First-principles data

manganese monoxide (MnO) (space group P4$_2$/mmc, no. 131)
functional: LDA
remark: not the ground state
volume: 10 Å³/atom
lab value: MnO (Fm-3m): volume 10.97 Å³/atom (diffraction)

ordered W$_{0.75}$Mo$_{0.25}$Se$_2$ (space group P$\bar{6}$m2, no. 187), under 2 GPa
functional: GFN1-xTB (tight binding)
volume: 18 Å³/atom

InGaP2 (space group P3m1), -2.4% biaxial strain in the (0001) plane
functional: r2SCAN
volume: 22 Å³/atom

CuAu-ordered GaSb$_{0.5}$As$_{0.5}$
functional: r2SCAN
volume: 26 Å³/atom

strontium tin oxide (SrSnO$_3$) (space group Imma, no. 74), under 7.5 GPa
functional: rigid-ion Morse (force field)
volume: 13 Å³/atom
lab value: SrSnO3 (Pnma) at ambient pressure: volume 13.13 Å³/atom (diffraction)

ordered Si$_{0.5}$Sn$_{0.5}$ (space group Imm2, no. 44)
functional: GFN1-xTB (tight binding)
volume: 27 Å³/atom

Ge8S3Se5 (space group C2/m)
functional: r2SCAN
volume: 21 Å³/atom

W$_3$Ge$_2$Si$_4$ (space group Cm, no. 8), +0.75% (001) biaxial strain
functional: PBE
volume: 14 Å³/atom

SnTiPb$_2$O$_6$ (space group P4/mmm, no. 123), under 15 GPa
functional: PBE
volume: 12 Å³/atom

Pb3Zn2SeTe4 (space group C2/m), +0.8% uniaxial strain along [100]
functional: r2SCAN
volume: 32 Å³/atom

ordered Sn$_{0.5}$Ge$_{0.5}$O$_2$ (space group Cmmm, no. 65), +0.5% (001) biaxial strain
functional: PBEsol
volume: 11 Å³/atom

tsumoite (bismuth monotelluride)
functional: PBE+D4
volume: 34 Å³/atom
lab value: volume 33.89 Å³/atom (diffraction)